CdHg₂Te₃ [Imm2, #44] by PET-OMat-S+D3(BJ) (machine-learned potential) -> formation energy -0.17 eV per atom
(11-20)-oriented CdZnSe₂ surface [P3m1, #156], 10.3 Å film by HSE06@PBE -> calculated smallest direct gap 2.395 eV [measured: bulk CdZnSe2 (alloy, F-43m): band gap 2.1 eV (experimental value quoted from Adachi's 2009 compilation)]
(11-20)-oriented WC-type niobium mononitride surface [P-6m2, #187], 7.4 Å film by revPBE (remark: doubtful: it includes the strain energy of another functional's geometry) -> surface energy 2.84 J/m²
Bi2BrI5 [Cm], neutral Bi interstitial, 24-atom cell by PBE+D3(BJ) (remark: doubtful) -> net spin moment of the cell 0.500 μB, largest spin moment on one atom 0.060 μB
Rh₃Co₂Al₅ [C2/m, #12] by PBE -> volume 12.8 Å³ per atom
HfZrSe2Te2 [Pm] by PBE+D3(BJ) -> formation energy -1.10 eV per atom
ZrVSe₂Te₂ [Pm, #6], nanosheet, 1 layer by r2SCAN -> net magnetic moment 0.26 μB per atom
zirconium(IV) sulfide (ZrS₂) [P2₁/c, #14], (010) surface, 9.5 Å film by vdW-DF-cx -> calculated band gap 0.75 eV [measured: ZrS2 (P-3m1): band gap 1.68 eV (n-type)]
SrCa₃O₄ [C2/m, #12] by PBEsol -> volume 14.4 Å³ per atom
(11-20)-oriented Pb₂SnS₂Se surface [P3m1, #156], 6.4 Å film by HSE06@PBE -> calculated band gap 0.86 eV
RbNa [Pm-3m, #221] by PET-OMat-S (machine-learned potential) -> volume 61.8 Å³ per atom
In2Si2O7 [C2/m] by HSE06@PBE -> calculated band gap 5.02 eV
zinc blende SnGe, neutral Ge vacancy, 32-atom cell, Ge-rich by r2SCAN (remark: doubtful: it includes the strain energy of another functional's geometry) -> formation energy 2.46 eV
(11-20)-oriented CdZnTe₂ surface [P3m1, #156], 8.8 Å film by r2SCAN -> calculated smallest direct gap 2.240 eV
Co3NiSi8 [I4/mmm], neutral Si-on-Co antisite (site 2 of 2), 24-atom cell by PBE -> mean outward shift of the defect site's first shell of neighbours 0.126 Å, largest shift of a host atom 0.129 Å
MnO, (001) film, about 11 Å thick, with Co for the outermost Mn by PBEsol -> net magnetic moment 1.86 μB per atom